Simulation summary

According to r2SCAN meta-GGA, Hf2PdH2 (I4/mmm) has a mass per unit volume of 12.40 g/cm3, an energy relative to the most stable decomposition products of 51 meV per atom, an atomization energy per atom of 4.85 eV per atom and an electronic density of states at the Fermi level N(E_F) of 0.71 per eV per atom.
At the r2SCAN meta-GGA level, Sr3Al2As4 (C2/c) shows a mass per unit volume of 4.21 g/cm3, an energy relative to the most stable decomposition products of -39 meV per atom and an atomization energy per atom of 3.84 eV per atom. In experiments on it, the density is 4.259 g/cm³ (monoclinic, 200 K, from X-ray cell).
According to GGA-PBEsol, Ca3N (P63/mcm) (wavelength: 1064, thickness: 10) has a minimum principal-axis plasma energy ħω_p,min of 2.84 eV, a plasma frequency anisotropy ω_p,mid/ω_p,max along the principal axes of 0.73, an energy width ΔE of the transparent range above the lowest plasmon resonance of 0.00 eV, a reflectance (1064 nm) of 81 %, a localised surface plasmon Q factor (−ε_1/ε_2) for 1064 nm light of 1.96 and a color coordinate L* of 52.
According to r2SCAN's bands fitted to HSE06's (with spin-orbit coupling), rock-salt calcium polonide has a band-gap energy of the bands employed, from HSE06 with spin-orbit coupling (SOC) of 1.26 eV.
At the derived from AMSET without the carriers' screening of phonons (r2SCAN's bands fitted to HSE06's, with spin-orbit coupling), and from the phonons' Boltzmann equation (r2SCAN+rVV10) level, CuBeGaSe3 (I-42d) (temperature: 300) shows a peak n-type ZT at 600 K with the lattice thermal conductivity scaled from 300 K of 0.067.
According to r2SCAN meta-GGA, BaMg2O3 (Cmc2_1) (temperature: 300) has a phonon thermal conductivity κ_ph in the direction where it is highest, from the Boltzmann equation with r2SCAN at 300 K of 6.34 W m⁻¹ K⁻¹, an isotopically pure average lattice thermal conductivity at 300 K (r2SCAN, BTE) of 5.64 W m⁻¹ K⁻¹, a relative weight of four-phonon processes in the scattering of heat-conducting phonons at 300 K (r2SCAN Boltzmann transport) of 8.6 %, a cutoff MFP giving half of the total lattice thermal conductivity at 300 K by the BTE with the r2SCAN meta-GGA of 38.6 nm, a lattice contribution to the thermal conductivity along a at 300 K (Boltzmann transport, r2SCAN functional) of 5.20 W m⁻¹ K⁻¹ and a lattice thermal cond. κ_latt ∥ b (T = 300 K, r2SCAN, Boltzmann eq.) of 5.16 W m⁻¹ K⁻¹.
At the r2SCAN meta-GGA level, Sc6MoO12 (R-3) shows a bulk modulus of 179 GPa.
At the r2SCAN meta-GGA level, Al3BP4 (P-43m) shows a volume of 18.2 A^3/atom.
According to r2SCAN meta-GGA, a (10-11)-oriented Ag6Zn7 surface (R-3m) has a specific surface energy of 1.08 J m⁻².
At the r2SCAN meta-GGA level, thallium vanadium sulfide (I-43m) shows a volume of 27.3 A^3/atom. Experiment gives it a volume of 26.41 Å³/atom (diffraction).
According to r2SCAN meta-GGA, a (151)-oriented ordered ScIn1.5Al0.5 surface (Cmmm) has a WF of 3.93 eV.
At the r2SCAN meta-GGA level, Tl2BaO2 (R-3m) shows an E_f of -1.51 eV per atom.
According to DD-r2SCANH with spin-orbit coupling, ordered Sb2Te1.5Se1.5 (P2_1/m) has a DD-r²SCANH direct–fundamental gap difference E_g,dir − E_g of 0.09 eV.
At the r2SCAN+U+rVV10 level, CaMo2O4 (Fd-3m) shows a r2SCAN+U BTE 4ph share of heat-carrying phonon scattering at T = 300 K of 14.0 % and a Λ_50 (r2SCAN+U phonon BTE, 300 K) of 50.0 nm.
According to rev-vdW-DF2, Ge3Te4 (R-3m) has a magnetic moment per atom of 0.00 μB per atom.
At the r2SCAN meta-GGA level, LiGa (Fd-3m) shows a volume of 14.7 A^3/atom. When it is measured, the volume is 14.54 Å³/atom (diffraction).
At the r2SCAN meta-GGA level, BaSe2S (P-421m) shows a lattice contribution to the thermal conductivity along a at 300 K (Boltzmann transport, r2SCAN functional) of 1.12 W m⁻¹ K⁻¹, a lattice thermal cond. κ_latt ∥ b (T = 300 K, r2SCAN, Boltzmann eq.) of 1.12 W m⁻¹ K⁻¹, a lattice thermal conductivity κ_L in the c direction at 300 K from the phonon BTE with the r2SCAN functional of 0.98 W m⁻¹ K⁻¹, a cutoff MFP giving half of the total lattice thermal conductivity at 300 K by the BTE with the r2SCAN meta-GGA of 13.1 nm, an isotopically pure average lattice thermal conductivity at 300 K (r2SCAN, BTE) of 1.08 W m⁻¹ K⁻¹ and a relative weight of four-phonon processes in the scattering of heat-conducting phonons at 300 K (r2SCAN Boltzmann transport) of 10.6 %.
At the Boltzmann equation in PBEsol level, KCu2TaSe4 (Ama2) (temperature: 300) shows a mean relative phonon linewidth at 300 K (BTE, PBEsol) of 15.46 %.
According to r2SCAN+rVV10, a (111)-oriented La3SbO surface (Pm-3m) has a specific surface energy of 1.03 J m⁻².
At the r2SCAN meta-GGA level, Sc2InSe (P6_3/mmc) shows a volume of 22.5 A^3/atom.
According to PBEsol+DMFT at 600 K with no U on the anions, 6H-perovskite Ba3FeRu2O9 (double counting: following, bands: pbesol, kelvin: 600, wavelength: 633) has an energy gap of the paramagnetic phase in the DMFT optical-response calculation of 0.0 eV, a R(633 nm) from DMFT of 18 %, an absorption coefficient at a wavelength of 633 nm from dynamical mean-field theory of 9.4 per μm, a conductivity spectral weight from 0 to 0.5 eV in DMFT, normalised to its band-theory value of 52 %, a DMFT solar absorptance of a flat metal surface of 76 % and a DMFT-calculated visible light transmission (VLT) through a 10 nm metal layer of 71 %.
At the HSE06 hybrid DFT level, LiLa2NbO6 (P2_1/c) (remark: without LO-TO splitting) shows a maximum zone-center phonon frequency (no LO-TO splitting) of 732 cm-1.
According to r2SCAN meta-GGA, a (10-10)-oriented Ca2Co12P7 surface (P-6) has a specific surface energy of 1.71 J m⁻².
According to r2SCAN+rVV10, La3Ni2Si2N3 (I4/mmm) has a modulus of elasticity in shear of 74 GPa and an elastic modulus (E) of 190 GPa.
According to r2SCAN meta-GGA, the (20-1) surface of CuPdF4 (C2/m) (remark: perhaps lowered by a distortion) has a specific surface energy of 0.93 J m⁻².
At the HSE06 hybrid DFT level, Sr2LuBiO6 (P21/c) shows a calculated E_g (direct) of 3.90 eV and a calculated band gap with SOC of 3.59 eV.
At the ensemble Monte Carlo (on r2SCAN's valleys corrected by HSE06, with an input set by hand) level, LaYTe3 (Cmcm) (bands: hse06, direction: fastest, kelvin: 300, field: 100, length: 50, height: 0.2) (remark: with an input chosen by hand) shows an average electron transit velocity for the first 50 nm traveled in a 100 kV/cm field of 0.58 10⁷ cm/s and a μ_e along the field (Monte Carlo) of 120 cm² V⁻¹ s⁻¹.
At the r2SCAN, of the electrons alone, at long wavelengths level, Ag2CdSiTe3Se (Cm) shows a linear birefringence of 0.111 and a refr. index of 2.968.
According to r2SCAN meta-GGA, the (021) surface of Fe5Ir (Cmmm) has a specific surface energy of 2.61 J m⁻².
According to HSE06 hybrid DFT, ThB4O8 (C2/c) has a calculated band-gap energy of 6.95 eV.
At the r2SCAN+rVV10 level, Pr3GaTe2 (C2/m) shows a bulk modulus of 57 GPa.
According to r2SCAN meta-GGA, AgZn2InPo4 (I-42m) (remark: without scattering by electrons) has a lattice contribution to the thermal conductivity along a at 300 K (Boltzmann transport, r2SCAN functional) of 2.07 W m⁻¹ K⁻¹, a lattice thermal cond. κ_latt ∥ b (T = 300 K, r2SCAN, Boltzmann eq.) of 2.07 W m⁻¹ K⁻¹, a lattice thermal conductivity κ_L in the c direction at 300 K from the phonon BTE with the r2SCAN functional of 1.76 W m⁻¹ K⁻¹, an isotopically pure average lattice thermal conductivity at 300 K (r2SCAN, BTE) of 1.98 W m⁻¹ K⁻¹ and a phonon thermal conductivity κ_ph in the direction where it is highest, from the Boltzmann equation with r2SCAN at 300 K of 2.07 W m⁻¹ K⁻¹.